First-principles data

crystal, symmetry, system, theory, theoretical energy gap [eV], lab value
ordered Sc0.625Al0.375N, Pm, -, TPSS, 0.55, -
wurtzite GaP, P63mc, -, BLYP+D3, 1.28, "GaP (wurtzite, P63mc): band gap = 2.13 eV (nanostructure, 4 K)"
calcite-type NaNO3, -, at 2 gigapascals, DFT (PBEsol), 3.04, -
MnFe, Pm-3m, at 10 gigapascals, DFT (PBE), 0.00, -
MoW3S2Se6, P3m1, -, r²SCAN+rVV10, 0.75, -
ordered Ga0.5Al1.5O3, R3, -, DFT (PBE), 4.53, "Ga0.5Al1.5O3 (alloy, R-3c): band gap = 7.88 eV (film, XPS energy-loss onset)"
ScNa3I6, Fm-3m, at 6 gigapascals, HSE06 hybrid DFT, 3.02, -
LiKTe, P4/nmm, biaxially strained by -1% in the (001) plane, DFT (PBE), 2.45, -
ordered Ge0.25Si0.75O2, Fmm2, at 6 gigapascals, DFT (PBEsol), 5.01, -
Sn3PtS8, R-3m, "+1.6% biaxial strain in the (0001) plane, other dimensions held", r2SCAN meta-GGA, 1.18, -
villiaumite (NaF), -, -, GW (G0W0 from PBE), 10.66, band gap = 11.5 eV (approximate value)
NiSnO2Cl2, -, sheet, DFT (PBE), 0.00, -